Calculated properties

- In2S3 (diindium trisulfide) (R-3c), Bi_In center, 1 in 16: evGW0@r2SCAN calculated largest eigenvalue gap in the neighborhood of the Fermi level 1.398 eV, calculated energy separation between the highest filled and lowest empty states 1.398 eV [experiment: undoped In2S3 (β, I41/amd): band gap = 2.0 eV (direct)]
- Zn2Cr3GaSe8 (R-3m), V_Se⁰ center (next to 3 Cr and 1 Zn), 28-atom cell: HSE06 (remark: not the ground state; doubtful: the moment doesn't fit the electron count, so bands are partly filled on this k-mesh) calculated largest eigenvalue gap in the neighborhood of the Fermi level 0.321 eV, calculated energy separation between the highest filled and lowest empty states 0.000 eV, M_tot per cell 19.75 Bohr magnetons, largest on-site spin moment 3.534 Bohr magnetons
- SrHfO3 (strontium hafnium oxide) (Cmcm): HSE06 calculated largest eigenvalue gap in the neighborhood of the Fermi level 5.595 eV, calculated energy separation between the highest filled and lowest empty states 5.595 eV [experiment: SrHfO3 (cubic perovskite, Pm-3m): band gap = 6.1 eV]
- Cs4KCuO2Se (P4/mmm), Br_Se center, 1 in 4: mBEEF (remark: doubtful: the moment doesn't fit the electron count, so bands are partly filled on this k-mesh) calculated largest eigenvalue gap in the neighborhood of the Fermi level 0.946 eV, calculated energy separation between the highest filled and lowest empty states 0.000 eV
- GaAl2P3 (Pmm2), Pb_Al center (site 2 of 3), 1 in 8: PBEsol calculated largest eigenvalue gap in the neighborhood of the Fermi level 0.636 eV, calculated energy separation between the highest filled and lowest empty states 0.000 eV
- Sr2CoB2O6 (C2/m), La_Sr center, 1 in 6: HSE06 (remark: not the ground state; doubtful) calculated largest eigenvalue gap in the neighborhood of the Fermi level 1.822 eV [experiment: undoped Sr2CoB2O6 (C2/m): band gap = 3.5 eV (powder, UV-vis diffuse reflectance)]
- ordered GeS0.375Se0.5Te0.125 (Cm), Li_Ge center (site 5 of 8), 1 in 24: N12 calculated largest eigenvalue gap in the neighborhood of the Fermi level 0.391 eV, calculated energy separation between the highest filled and lowest empty states 0.000 eV
- Pb2CdS3 (P-3m1): r2SCAN calculated largest eigenvalue gap in the neighborhood of the Fermi level 1.044 eV, calculated energy separation between the highest filled and lowest empty states 1.044 eV
- SnPtS2Se2 (C2), Ga_Sn center, 25% Ga: HSE06 calculated largest eigenvalue gap in the neighborhood of the Fermi level 0.205 eV, calculated energy separation between the highest filled and lowest empty states 0.000 eV
- ordered Hf0.75Zr0.25S1.75Se0.25 (P3m1), V_S⁰ center (site 4 of 7), 36-atom cell: PBEsol calculated largest eigenvalue gap in the neighborhood of the Fermi level 0.366 eV, calculated energy separation between the highest filled and lowest empty states 0.000 eV
- Y2Sc4O9 (Cm), S_O center (site 7 of 9), 5.56% S: HSE06 calculated largest eigenvalue gap in the neighborhood of the Fermi level 4.611 eV, calculated energy separation between the highest filled and lowest empty states 4.611 eV
- HBiSe2O6 (Cmc21): LC-ωPBE calculated largest eigenvalue gap in the neighborhood of the Fermi level 10.04 eV, calculated energy separation between the highest filled and lowest empty states 10.04 eV
- Y2CN2O2 (P-3m1), Se substituting for N, 1 in 18: HSE06 calculated largest eigenvalue gap in the neighborhood of the Fermi level 3.705 eV, calculated energy separation between the highest filled and lowest empty states 0.763 eV, M_tot per cell 1 Bohr magnetons, largest on-site spin moment 0.285 Bohr magnetons
- chalcopyrite AgAlSe2 (I-42d), Bi substituting for Ag, 1 in 8: LAK calculated largest eigenvalue gap in the neighborhood of the Fermi level 0.956 eV, calculated energy separation between the highest filled and lowest empty states 0.776 eV [experiment: undoped AgAlSe2 (I-42d): band gap = 2.55 eV]
- Pb3CdSSe3 (P1), H_i⁰ center, 32-atom cell: HSE06 calculated largest eigenvalue gap in the neighborhood of the Fermi level 1.140 eV, calculated energy separation between the highest filled and lowest empty states 0.000 eV
- kesterite-type copper zinc tin sulphide, Au_Cu center (site 2 of 2), 1 in 8: r2SCAN+D3(BJ)-ATM+SOC (remark: doubtful) calculated largest eigenvalue gap in the neighborhood of the Fermi level 0.399 eV
- Sc4In3N7 (Imm2): r2SCAN calculated largest eigenvalue gap in the neighborhood of the Fermi level 1.495 eV, calculated energy separation between the highest filled and lowest empty states 1.495 eV
- ordered PbS0.625Se0.375 (Pm): DD-r2SCANH calculated largest eigenvalue gap in the neighborhood of the Fermi level 0.896 eV, calculated energy separation between the highest filled and lowest empty states 0.896 eV
- Pb8S3SeTe4 (R-3m): HSE06 calculated largest eigenvalue gap in the neighborhood of the Fermi level 0.999 eV, calculated energy separation between the highest filled and lowest empty states 0.999 eV
- MgCd2S2Se (Imm2), Sb_Se center, 1 in 5: r2SCAN+D3(BJ)-ATM (remark: doubtful) calculated largest eigenvalue gap in the neighborhood of the Fermi level 0.644 eV
- Pb3SnSe4 (P-1), neutral Sn vacancy, 32-atom cell: HSE06 calculated largest eigenvalue gap in the neighborhood of the Fermi level 0.555 eV, calculated energy separation between the highest filled and lowest empty states 0.000 eV
- fergusonite YNbO4 (C2/c), V substituting for Nb, 1 in 4: AM05 calculated largest eigenvalue gap in the neighborhood of the Fermi level 3.047 eV, calculated energy separation between the highest filled and lowest empty states 3.047 eV [experiment: YNbO4 (C2/c): optical gap = 4.4 eV (at an unstated temperature, from Tauc plots of transmittance, on a single crystal)]
- ScAlO3 perovskite (Pnma), Rh substituting for Sc, 1 in 8: HSE06 calculated largest eigenvalue gap in the neighborhood of the Fermi level 4.008 eV, calculated energy separation between the highest filled and lowest empty states 4.008 eV
- ordered MgS0.5Te0.5 (R3m), V_Te⁰ center, 64-atom cell: HSE06 calculated largest eigenvalue gap in the neighborhood of the Fermi level 2.118 eV, calculated energy separation between the highest filled and lowest empty states 2.118 eV
- Mg3MnN3 (Cmcm), V_Mn⁰ center, 28-atom cell: PBE0 (remark: doubtful) calculated largest eigenvalue gap in the neighborhood of the Fermi level 2.293 eV
- Sc4C3 (I-43d): HSE06 calculated largest eigenvalue gap in the neighborhood of the Fermi level 1.062 eV, calculated energy separation between the highest filled and lowest empty states 1.062 eV
- β-TeO₃, gold-for-tellurium substitution, with 25% gold: HSE06 calculated largest eigenvalue gap in the neighborhood of the Fermi level 1.852 eV, calculated energy separation between the highest filled and lowest empty states 0.000 eV, M_tot per cell 1 Bohr magnetons, largest on-site spin moment 0.121 Bohr magnetons [experiment: undoped TeO3 (VF3-type rhombohedral (phase I, beta-TeO3), R-3c): band gap = 3.25 eV (powder)]
- Mg2Zn5O7 (Imm2), Hg_Zn center (site 1 of 3), 1 in 10: RS-DDH calculated largest eigenvalue gap in the neighborhood of the Fermi level 3.137 eV, calculated energy separation between the highest filled and lowest empty states 3.137 eV
- ordered W0.5Mo0.5Se0.5Te1.5 (P3m1): DD-RSH-CAM calculated largest eigenvalue gap in the neighborhood of the Fermi level 0.703 eV, calculated energy separation between the highest filled and lowest empty states 0.703 eV
- ordered Ga0.25Al0.75N (I-42m), As_N center, 1 in 20: DD-RSH-CAM calculated largest eigenvalue gap in the neighborhood of the Fermi level 3.981 eV, calculated energy separation between the highest filled and lowest empty states 3.981 eV [experiment: Ga0.25Al0.75N (alloy, wurtzite, P63mc): band gap = 5.25 eV (film, 300 K, deep-UV photoluminescence)]
- Tl5Cl3Br2 (C2/m), O substituting for Cl (6-fold site), 16.7% O: HSE06 calculated largest eigenvalue gap in the neighborhood of the Fermi level 1.659 eV, calculated energy separation between the highest filled and lowest empty states 1.298 eV, M_tot per cell 1 Bohr magnetons, largest on-site spin moment 0.548 Bohr magnetons
- ZnTiF6 (zinc fluorotitanate) (P-31c), V_Zn⁰ center, 48-atom cell: DD-r2SCANH calculated largest eigenvalue gap in the neighborhood of the Fermi level 7.162 eV, calculated energy separation between the highest filled and lowest empty states 1.323 eV, M_tot per cell 2 Bohr magnetons, largest on-site spin moment 0.182 Bohr magnetons